Q: What does DFT-r2SCAN give for Ag<sub>2</sub>Ga<sub>2</sub>Y (I4/mmm, #139)?
A: The mean atomic volume is 19.5 Å³/atom.

Q: What does rVV10 give for C<sub>23</sub>H<sub>25</sub>NO<sub>4</sub> (P-1, #2) (at 2 GPa) (remark: doubtful: the cell isn't fully relaxed)?
A: The mean atomic volume is 8.3 Å³/atom.
Experiment gives C23H25NO4 (P-1) at ambient pressure a volume of 9.66 Å³/atom (173 K, diffraction).

Q: What does r2SCAN+D3(BJ) give for C<sub>6</sub>H<sub>10</sub>N<sub>4</sub>O (P-1, #2) (at 0.5 GPa)?
A: The mean atomic volume is 9.4 Å³/atom.
When C6H10N4O (P-1) at ambient pressure is measured, the volume is 10.34 Å³/atom (123 K, diffraction).

Task: estimate the DFT-PBEsol result for GeS<sub>2</sub>Sc<sub>2</sub>Te<sub>2</sub> (Imm2, #44).
Answer: mean atomic volume 24.0 Å³/atom

Task: estimate the DFT-r2SCAN result for CaO<sub>6</sub>PPd (P312, #149).
Answer: mean atomic volume 11.4 Å³/atom

Q: What does HSE06+D3 give for C<sub>6</sub>F<sub>8</sub>O<sub>4</sub> (P-1, #2) (ε_[100] = +3%, uniaxial)?
A: The mean atomic volume is 12.6 Å³/atom.

Q: What does MS0 give for Al<sub>2</sub>BInN<sub>4</sub> (P2/m, #10)?
A: The mean atomic volume is 9.2 Å³/atom.

Q: What does PET-OMat-S (machine-learned potential) give for Cd2Pt6Si (C2/m)?
A: The mean atomic volume is 17.3 Å³/atom.

Q: What does DFT-PBEsol give for Ga<sub>8</sub>HfMn<sub>3</sub> (P3m1, #156)?
A: The mean atomic volume is 15.7 Å³/atom.

Q: What does GFN1-xTB (tight binding) give for Al<sub>2</sub>AsGaInP<sub>2</sub>Sb (Cm, #8)?
A: The mean atomic volume is 23.0 Å³/atom.

Q: What does DFT-PBEsol give for Co<sub>2</sub>Rh<sub>3</sub> (R-3m, #166)?
A: The mean atomic volume is 12.5 Å³/atom.

Task: estimate the DFT-PBEsol result for Sr2BiNbO6 (C2/m).
Answer: mean atomic volume 14.6 Å³/atom

Q: What does DFT-PBEsol give for Be<sub>2</sub>F<sub>5</sub>K (C2, #5) (ε_[001] = -1%, uniaxial)?
A: The mean atomic volume is 13.3 Å³/atom.

Q: What does DFT-PBEsol give for As<sub>3</sub>Mg<sub>2</sub>Sb (Cmc2<sub>1</sub>, #36)?
A: The mean atomic volume is 27.5 Å³/atom.

Q: What does SevenNet-0 (machine-learned potential) give for Cl<sub>4</sub>FK<sub>2</sub>V (P4/mmm, #123)?
A: The mean atomic volume is 27.6 Å³/atom.

Task: estimate the DFT-PBEsol result for CdGa<sub>3</sub>Ni<sub>4</sub> (R-3m, #166).
Answer: mean atomic volume 12.6 Å³/atom

Q: What does SOGGA give for Mg<sub>2</sub>Se<sub>4</sub>Si (P-3m1, #164)?
A: The mean atomic volume is 22.8 Å³/atom.

Q: What does r2SCAN+D3(BJ) give for C10H10AuN2Se8 (P-1, #2)?
A: The mean atomic volume is 14.8 Å³/atom.

Task: estimate the rev-vdW-DF2 result for AsFe<sub>2</sub>I (R3m, #160) (at 1.5 GPa).
Answer: mean atomic volume 19.4 Å³/atom

Task: estimate the PET-MAD-S 1.6+D3(BJ) (machine-learned potential) result for AsBrCa<sub>3</sub>Cl<sub>2</sub> (P4/mmm, #123).
Answer: mean atomic volume 27.5 Å³/atom

Q: What does MACE-MPA-0 (machine-learned potential) give for CdNiPt<sub>4</sub> (P4/mmm, #123)?
A: The mean atomic volume is 15.5 Å³/atom.

Q: What does DFT-HSE06 give for AlTi<sub>2</sub>W (P4/mmm, #123)?
A: The mean atomic volume is 16.0 Å³/atom.

Task: estimate the HSE06+D3 result for C<sub>6</sub>H<sub>12</sub>S<sub>2</sub> (P-1, #2).
Answer: mean atomic volume 10.2 Å³/atom

Q: What does r2SCAN+D3(BJ) give for SSe<sub>7</sub>Sn<sub>3</sub>Ti (Pm, #6) (-0.8% equibiaxial strain in (001))?
A: The mean atomic volume is 24.8 Å³/atom.

Q: What does DFT-PBEsol give for CrLa<sub>2</sub>MgO<sub>6</sub> (R-3, #148) (+0.8% equibiaxial strain in (0001))?
A: The mean atomic volume is 11.6 Å³/atom.

Q: What does DFT-HSE06 give for O<sub>8</sub>P<sub>2</sub>Zn<sub>3</sub> (P-1, #2) (ε_[010] = -2.25%, uniaxial)?
A: The mean atomic volume is 11.4 Å³/atom.
Measurements on unstrained O8P2Zn3 (C2/c) find a volume of 12.80 Å³/atom (diffraction).

Task: estimate the PET-MAD-S 1.6 (machine-learned potential) result for SSe<sub>3</sub>Sn<sub>4</sub> (C2/m, #12) (ε_[001] = -1.6%, uniaxial).
Answer: mean atomic volume 26.6 Å³/atom

Q: What does DFT-PBEsol give for HfP<sub>4</sub>Zr<sub>3</sub> (P-3m1, #164) (P-3m1 configuration, 5% heteroatomic pairs)?
A: The mean atomic volume is 18.0 Å³/atom.

Task: estimate the DFT-r2SCAN result for NbRh<sub>6</sub>Ta (P4/mmm, #123) (-4.5% equibiaxial strain in (001)).
Answer: mean atomic volume 13.8 Å³/atom

Task: estimate the EAM (force field) result for Co<sub>2</sub>FeTi<sub>2</sub> (Immm, #71) (ε_[001] = +1%, uniaxial).
Answer: mean atomic volume 14.2 Å³/atom

Q: What does PET-OMat-S+D3(BJ) (machine-learned potential) give for Bi4Te2S (R-3m)?
A: The mean atomic volume is 31.7 Å³/atom.

Task: estimate the DFT (LDA) result for zinc-blende InSb (F-43m).
Answer: mean atomic volume 33.3 Å³/atom
When InSb (F-43m) is measured, the volume is 34.12 Å³/atom (diffraction).